Simulation summary

Q: What does DFT-PBE give for GeSi3C6 in Cm (-1% biaxial strain in the (001) plane)?
A: The V/N is 10 Å³ per atom.

Q: What does PBE+U give for AgMn₂BiO₄ in P4/nmm?
A: The ΔHf is -1.4 eV atom⁻¹.

Task: estimate the DFT-PBE result for YAu in Pm-3m (with the lattice vectors of YCu).
Answer: calculated band gap 0.0 eV

Task: estimate the DFT-r2SCAN result for In₆N₃P₂As in P3m1.
Answer: V/N 21 Å³ per atom

Q: What does EAM (force field) give for hexagonal close-packed Al (under +3% shear between [1-100] and [11-20]) (remark: without LO-TO splitting)?
A: The highest Γ-point phonon frequency is 290 cm^-1.

Task: estimate the TPSS result for W₂TiRuO₈ in P2/m (remark: doubtful: it includes the strain energy of another functional's geometry).
Answer: ΔHf -2.0 eV atom⁻¹

Q: What does DFT-PBEsol give for Cu2GaAlO4 in P-3m1 (remark: doubtful)?
A: The directional harmonic mean hole mass ⟨1/mh*⟩⁻¹ is 3.988 m_e.

Q: What does DFT (LDA) give for GaAlO3 in R-3 (at 4.5 GPa)?
A: The calculated band gap is 4.1 eV.
As measured, GaAlO3 (alloy, R-3c) has a band gap of 6.45 eV (film, XPS energy-loss onset).